Calculated properties

compound, symmetry, case, functional, remark, result, experiment
Sc₂InYN₄, P2/m, -, GGA-PBEsol, -, atomic volume 12.3 Å3/atom, -
Cs₂Ge₂TeSeS₄, P1, -, r²SCAN, -, maximum zone-centre vibrational frequency of the computational cell 484.4 1/cm; ΔE_mix vs. P1 CsGeTeS₂ and P1 CsGeSeS₂ 2.886 meV per atom, -
L10 CrPt, P4/mmm, -, HSE12, -, theoretical band gap 0.00 eV, -
Nb2CuC, R-3m, -, SevenNet-0 (machine-learned potential), -, atomic volume 14.2 Å3/atom, -
LaIr₂Al₃, P6/mmm, -, HSE06, doubtful: it includes the strain energy of another functional's geometry, E_form -0.90 eV atom⁻¹, -
NaLi2P, Fm-3m, -, GGA-PBEsol, -, ε_s 15.2, -
YPd₂Sn, Fm3̄m, at 10 GPa, HSEsol, -, atomic volume 17.5 Å3/atom, YPd2Sn (Fm-3m) at ambient pressure: volume 18.81 Å³/atom (diffraction)
CdGe₂I₆, C2/m, -, r2SCAN+rVV10, -, direction-averaged hole mass m_h (harmonic mean) 1.003 m_e, -
Rb₂SiF₂Cl₄, C2/m, -, r2SCAN+SOC, -, average electron effective mass 0.62 m_e, -
Ti₈PbGe₃, Imm2, at 7.5 GPa, r²SCAN, -, atomic volume 15.6 Å3/atom, -
Heusler TiCo₂Al, Fm3̄m, +2% uniaxial strain along [110], SevenNet-l3i5 (machine-learned potential), without LO-TO splitting, maximum zone-center phonon frequency (no LO-TO splitting) 266 1/cm, -
IrNiCu, I4mm, at 7.5 GPa, HSE06, -, atomic volume 11.9 Å3/atom, -